{"compound": "SrPbZr2O6", "space_group": "Pmm2, No. 25", "method": "mBJ", "calculated E_gap [eV]": 4.30}
{"compound": "Dy2O2Te", "space_group": "I4/mmm, No. 139", "system": "with the lattice vectors of Ce2O2Te", "method": "DFT-PBE", "calculated E_gap [eV]": 0.00}
{"compound": "PbAl2S4", "space_group": "Cccm", "system": "-1% biaxial strain in the (001) plane", "method": "DFT-PBEsol", "calculated E_gap [eV]": 2.58}
{"compound": "SrCoNO2", "space_group": "P4/mmm, No. 123", "method": "DFT (LDA)", "calculated E_gap [eV]": 0.00}
{"compound": "GaAlO3", "space_group": "R-3, No. 148", "measured": "GaAlO3 (alloy, R-3c): band gap 6.45 eV (film, XPS energy-loss onset)", "method": "PBE+D3(BJ)", "calculated E_gap [eV]": 4.12}
{"compound": "TiPt2NiSi4", "space_group": "Pm", "system": "+2% biaxial strain in the (010) plane", "method": "DFT-PBEsol", "calculated E_gap [eV]": 0.00}
{"compound": "Bi3InSeSTe4", "system": "two-dimensional crystal", "method": "PBE0@PBE", "calculated E_gap [eV]": 1.82}
{"compound": "Mg7Sn", "space_group": "P-6m2, No. 187", "system": "with the lattice vectors of Mg7Al", "method": "vdW-DF-cx", "calculated E_gap [eV]": 0.00}